First-principles data

AlFe2B2 MAB phase, +0.8% biaxial strain in the (001) plane by MACE-MPA-0 (machine-learned potential) => volume 8.7 Å³ per atom [experimental value: unstrained AlFe2B2 (Cmmm): volume 9.28 Å³/atom (diffraction)]
Ti5Ge3 (P63/mcm), +3% uniaxial strain along [0001] by PBEsol => volume 16.0 Å³ per atom [experimental value: unstrained Ti5Ge3 (P63/mcm): volume 16.06 Å³/atom (diffraction)]
monoclinic Al3Ga5As4Sb4 (Cm), +2% uniaxial strain along [100] by LDA => volume 25.3 Å³ per atom
Ta (Im-3m), at 4.5 GPa by SCAN => volume 17.2 Å³ per atom [experimental value: Ta (Im-3m) at ambient pressure: volume 18.06 Å³/atom (diffraction)]
Al2PAs (R3m) by r2SCAN+D3(BJ) => volume 21.4 Å³ per atom
MgB (P63/mmc) by optB88-vdW => volume 13.3 Å³ per atom
orthorhombic Ti2ZrBa3O9 (Pmm2), at 10 GPa by rigid-ion Morse (force field) (remark: doubtful) => volume 12.8 Å³ per atom
ZrTa (P-3m1) by PBEsol => volume 19.9 Å³ per atom
trigonal Zr2SnCGe2 (P3m1) by rev-vdW-DF2 => volume 21.8 Å³ per atom
rhombohedral GeTi3O8 (R3m), +2.4% biaxial strain in the (0001) plane by LDA => volume 23.1 Å³ per atom
TaNbC2 (P4/mmm) by PBE => volume 11.2 Å³ per atom
B31 NiSi, -1% biaxial strain in the (001) plane by PBE => volume 12.1 Å³ per atom [experimental value: unstrained NiSi (Pnma): volume 12.15 Å³/atom (diffraction)]
tetragonal ordered EuS0.5Te0.5 (P4/mmm), -2% uniaxial strain along [001] by PBE => volume 29.6 Å³ per atom
Y2SiGeO7 (Cm), -2% uniaxial strain along [010] by MACE-MPA-0 (machine-learned potential) => volume 13.9 Å³ per atom
monoclinic GaAl2P3 (Cc) by r2SCAN+D3(BJ) => volume 20.3 Å³ per atom
orthorhombic Ti3NbGe4 (Pmmm) by PET-OMat-S (machine-learned potential) => volume 16.4 Å³ per atom
tetragonal HfZnCu2Se4 (I-4), -2% uniaxial strain along [001] by PBEsol => volume 22.3 Å³ per atom
trigonal AlInAsSb (P3m1), +0.5% uniaxial strain along [11-20] by PBEsol => volume 28.6 Å³ per atom
hexagonal In2CdGeO6 (P-6m2), at 10 GPa by LDA => volume 11.9 Å³ per atom
tetragonal ordered Zr0.5Ti0.5N (P4/mmm) by r2SCAN => volume 10.9 Å³ per atom
rhombohedral BiScO3 (R32) by r2SCAN => volume 14.0 Å³ per atom [experimental value: BiScO3 (C2): volume 13.73 Å³/atom (diffraction)]
monoclinic IrTaS4 (P2/m) by PBE+D3(BJ) => volume 18.2 Å³ per atom
Pd, at 3 GPa by r2SCAN => volume 14.7 Å³ per atom [experimental value: Pd (Fm-3m) at ambient pressure: volume 14.75 Å³/atom (diffraction)]
rhombohedral MoLiN2 (R3m) by SevenNet-l3i5 (machine-learned potential) => volume 9.9 Å³ per atom